## K2AuF4 in C2/m, no. 12
SevenNet-l3i5 (machine-learned potential) results
atomic volume: 18.5 Å³/atom

## CsGeI2Br in P4/mmm, no. 123
DFT-PBEsol results
bulk modulus B0: 23 GPa

## In7P4As3 in Cm, no. 8
revPBE results
remark: doubtful: it includes the strain energy of another functional's geometry
formation energy from the elements: -0.25 eV/atom

## FeCd13 in C2/m, no. 12, +3% uniaxial strain along [010], other dimensions held
DFT-PBEsol results
remark: doubtful
strain energy Es: 3.542 meV per atom

## Zr in Fm-3m
DFT-PBEsol results
cell length a: 4.466 angstrom
D_calc: 6.801 g/cm^3
avg. NN distance rNN: 3.158 angstrom
measured: Zr (α, hcp, P63/mmc): density 6.52 g/cm³ (293 K)

## WVF6Cl2 in Fm-3m, no. 225
PET-OMat-S (machine-learned potential) results
atomic volume: 15.2 Å³/atom

## MgCuO2 in P-6m2, no. 187
DFT-PBEsol results
remark: without LO-TO splitting
highest Γ-point phonon frequency: 547 cm⁻¹

## Ba2NbSnO6 in I4/m, no. 87
WC results
atomic volume: 14.8 Å³/atom

## Mg3ZnS3Se in Pmm2, no. 25, -3% biaxial strain in the (001) plane
HSE06@PBE results
calculated direct band gap: 3.582 eV

## TiCu in R-3m
EAM (force field) results
remark: doubtful: it relaxed to a cell whose proportions differ from the given one's by over 8%
Voigt–Reuss–Hill shear modulus: 29.03 GPa
modulus of elasticity (Hill average): 78.65 GPa
energy relative to the P-6m2 phase: 7.71 meV per atom
ν_VRH: 0.355
longitudinal wave speed cL in a polycrystal: 4.577 km s⁻¹
transverse acoustic velocity vT in polycrystalline form: 2.171 km s⁻¹
measured: TiCu (amorphous): Young's modulus 96.7 GPa (293 K), Poisson's ratio 0.36 (293 K)

## LuTaO4 in P-4m2, no. 115
SevenNet-0 (machine-learned potential) results
atomic volume: 11.2 Å³/atom
measured: LuTaO4 (P2/c): volume 11.92 Å³/atom (diffraction)

## YVSe2Te2 in P-6m2, no. 187
hybrid DFT (HSE06) results
highest spin moment of any atom: 2.150 μ_B

## MoZrS4, sheet, on the lattice of MoReS4
DFT-PBEsol results
avg. NN distance rNN: 2.408 angstrom
thickness excluding van der Waals radii: 3.401 angstrom
mean Zr-site bond distance (CN = 6): 2.488 angstrom

## Ta2Mo3Co3 in Amm2, no. 38, at 9 GPa
optB88-vdW results
electronic density of states near the Fermi level (within about 0.2 eV): 1.206 states/eV per atom

## HfMoP2 in Imm2, -2.4% uniaxial strain along [100]
DFT-PBE results
cell length a: 3.186 angstrom
lattice parameter b: 3.456 angstrom
unit-cell edge length c: 11.68 angstrom
D_calc: 8.684 g/cm^3
avg. NN distance rNN: 2.500 angstrom
minimum first-shell coordination distance d_min of Hf: 2.589 angstrom

## BaSrTi2O6 in Amm2, on the lattice of BaSrZr2O6
DFT (r2SCAN) results
CBM effective mass: 1.20 m_0

## MnFe2CoNi8 in Pmm2, no. 25, -1.2% uniaxial strain along [010]
RPBE results
electronic density of states near the Fermi level (within about 0.4 eV): 0.793 states/eV per atom
spin polarisation of the electronic states near the Fermi level: -41.96 %
highest spin moment of any atom: 3.376 μ_B

## VGe3 in Pm-3n, no. 223
DFT-PBEsol results
atomic volume: 15.7 Å³/atom

## CaPt5 in P6/mmm, no. 191, +2% biaxial strain in the (11-20) plane
DFT-PBEsol results
electronic density of states near the Fermi level (within about 0.2 eV): 0.615 states/eV per atom
strain energy Es: 15.53 meV per atom
average in-plane stress (σxx + σyy)/2 (tensile > 0): 6.875 GPa

## Pd2AuIn in Fm-3m, no. 225
DFT-PBE results
formation energy from the elements: -0.40 eV/atom

## SnSi5C6 in P3m1, no. 156
DFT-PBE results
CBM effective mass: 0.41 m_0

## InScZnO4 in R3m, no. 160, +1.5% uniaxial strain along [1-100]
MACE-MPA-0+D3(BJ) (machine-learned potential) results
strain energy Es: 1.191 meV per atom
uniaxial normal stress (compression negative): 2.006 GPa

## Cd2Hg2SeTe3 in Cm, no. 8
Stillinger-Weber (force field) results
lowest optical-branch frequency at the BZ center (negative for an imaginary mode): 46.69 cm⁻¹

## HfTiTaN3 in P-3m1, no. 164
DFT (r2SCAN) results
atomic volume: 10.6 Å³/atom

## HfMoN2 in P4/mmm, no. 123, on the lattice of HfZrN2
DFT-PBEsol results
lowest optical-branch frequency at the BZ center (negative for an imaginary mode): -89.64 cm⁻¹

## GaVO4 in Cmmm, no. 65
LAK results
mh* (harmonic average over directions): 1.861 m_0

## ZrF4 in Ccce, no. 68, at 6 GPa
MACE-MPA-0+D3(BJ) (machine-learned potential) results
atomic volume: 11.7 Å³/atom
measured: ZrF4 (P42/m) at ambient pressure: volume 12.04 Å³/atom (293 K, diffraction)

## Be4TeSe3 in P-43m, no. 215
GLLB-SC results
CBM effective mass: 0.33 m_0

## LaYAl2O6 in I-42m, no. 121
DFT (r2SCAN) results
remark: doubtful
mh* (harmonic average over directions): 1.127 m_0

## cuprite Cu2O
optB88-vdW+U results
atomic volume: 13.0 Å³/atom
measured: volume 12.96 Å³/atom (diffraction)

## ScPb2SbO6 in P4/mmm, no. 123, +2.4% biaxial strain in the (100) plane
r2SCAN+rVV10 results
calculated direct band gap: 2.567 eV

## NaSn2As2 in R-3m, no. 166, +2.4% uniaxial strain along [1-100], other dimensions held
DFT-PBEsol results
avg. NN distance rNN: 2.775 angstrom
minimum first-shell coordination distance d_min of Na: 3.093 angstrom
distance from Na to its farthest first-shell neighbor: 3.104 angstrom